Computed values

[r2SCAN] RhPt [#166]: density of states N(E) averaged over approximately E_F ± 0.2 eV = 1.621 states/eV per atom, average Fermi velocity = 4.360 10⁵ m/s
[rigid-ion Morse (force field)] Zr6TiGeO16 [#5]: Hill-averaged shear modulus G_H = 111.1 GPa, VRH Young's modulus = 286.2 GPa, isotropic Poisson ratio (VRH) = 0.288, polycrystalline longitudinal sound velocity = 8.146 km/s, isotropic aggregate V_S = 4.447 km/s, θ_D from elastic constants = 656.6 K
[PBEsol] Mo2N [#141], -1.2% equibiaxial strain in (001): a-axis length = 4.165 Å, c = 8.056 Å, ρ_calc = 9.786 g/cc, avg. NN distance r_NN = 2.084 Å, smallest first-neighbour distance of molybdenum = 2.084 Å, maximum first-shell Mo–neighbour separation r_max = 2.087 Å [measured: unstrained Mo2N (tetragonal, I41/amd): a = 4.21, c = 8.06 Å; unstrained Mo2N (β, tetragonal, I41/amd): density = 9.3 g/cm³]
[PET-MAD-S 1.6 (machine-learned potential)] TaTe4 [#124], -1.2% equibiaxial strain in (001): volume per atom = 29.6 Å3/atom [measured: unstrained TaTe4 (P4cc): volume = 28.89 Å³/atom (diffraction)]
[r2SCANh] Pd3Nb2S8 [#55], -2.25% equibiaxial strain in (001): calculated VBM–CBM gap = 1.28 eV
[PBEsol] 15R-ZnS [R3m], -3.6% uniaxial strain along [11-20], other dimensions held: avg. NN distance r_NN = 2.290 Å, smallest first-neighbour distance of sulfur = 2.289 Å, maximum first-shell S–neighbour separation r_max = 2.302 Å
[PBE] Na2NdBiSb [#129]: total magnetic moment per atom = 0.71 Bohr magnetons per atom
[PET-MAD-S 1.6 (machine-learned potential)] Nb6AlSiC4 [#187]: frequency of the lowest Γ-point optical mode (negative values denote imaginary frequencies) = 74.88 1/cm
[SevenNet-l3i5+D3(BJ) (machine-learned potential)] PbSrHf2O6 [#25]: volume per atom = 14.2 Å3/atom
[PBE] tetragonal SrTiO3 [I4/mcm], -2% biaxial strain in the (001) plane: calculated direct gap E_g,dir = 2.084 eV [measured: unstrained SrTiO3 (perovskite, I4/mcm): band gap = 3.26 eV (single crystal, 3 K, optical absorption)]
[LDA] NaScF4 [#174], +2% equibiaxial strain in (11-20) (remark: doubtful): harmonic mean of the directional hole effective masses = 6.186 m₀
[PBEsol] Mg3Zn2S5 [#71]: volume per atom = 16.8 Å3/atom
[r2SCAN+SOC] rock-salt InN, lattice parameters set to ScN values: calculated direct gap E_g,dir = 2.630 eV [measured: unstrained InN (P63mc): band gap = 0.7 eV (approximate)]
[PET-MAD-S 1.6 (machine-learned potential)] GaAl3As4 [Amm2], +1.2% biaxial strain in the (100) plane: E_strained − E_unstrained = 2.891 meV atom⁻¹, average in-plane stress (tensile positive) = 1.673 GPa
[PET-OMat-S (machine-learned potential)] Ba2AlNbO6 [#123]: volume per atom = 13.3 Å3/atom
[MEAM (force field)] dhcp Al: volume per atom = 16.6 Å3/atom [measured: Al (Fm-3m): volume = 16.41 Å³/atom (diffraction)]
[PBEsol] Al7As6Sb [#160]: effective mass of electrons = 0.32 m₀
[PBE] tetragonal Zn3P2: volume per atom = 18.8 Å3/atom [measured: volume = 18.59 Å³/atom (diffraction)]
[PBE] SnSbCl [P3m1]: formation energy per atom = -0.18 eV per atom
[MACE-MPA-0 (machine-learned potential)] Y2InGaO6 [R3]: volume per atom = 13.3 Å3/atom
[PBE] TiCr2Ge6 [#21]: total magnetic moment per atom = 0.22 Bohr magnetons per atom
[MACE-MPA-0 (machine-learned potential)] Sr2TiRuO6 [P4/mmm]: volume per atom = 12.4 Å3/atom
[LAK] PdPtGe [#38], shear strain of +3.6% between the [010] and [001] directions: density of states N(E) averaged over approximately E_F ± 0.2 eV = 0.216 states/eV per atom
[TPSS] BaSrNb2O6 [#123], P = 10 GPa: density of states N(E) averaged over approximately E_F ± 0.2 eV = 0.239 states/eV per atom
[PBE] Li5TaO5 [#12], uniaxial strain ε = +1.5% along [100]: a-axis length = 9.967 Å, length of lattice vector b = 4.004 Å, c = 5.848 Å, ρ_calc = 4.449 g/cc, avg. NN distance r_NN = 1.982 Å, smallest first-neighbour distance of oxygen = 1.968 Å
[PBEsol] MoNiSi [#216] (remark: without LO-TO splitting): highest-frequency Γ mode without LO–TO splitting = 298 1/cm
[PBE+D3] SiC [#156]: effective mass of electrons = 0.36 m₀ [measured: SiC (α, P63mc): electron mass = 0.62 m_e (weighted average over directions)]
[PBEsol] Ru4GeSi3 [#146], -1.5% equibiaxial strain in (0001): E_strained − E_unstrained = 8.927 meV atom⁻¹, average in-plane stress (tensile positive) = -6.955 GPa
[PBEsol] Ni2GaSb [#31], uniaxial strain ε = +2.4% along [001]: volume per atom = 14.9 Å3/atom
[LDA] Ge3Si [#12], uniaxial strain ε = +3% along [001]: frequency of the lowest Γ-point optical mode (negative values denote imaginary frequencies) = 60.64 1/cm
[PBEsol] Sc2SbFeO6 [#8]: volume per atom = 16.0 Å3/atom
[r2SCAN] BaSr2MgGe2O8 [#164]: formation energy per atom = -2.71 eV per atom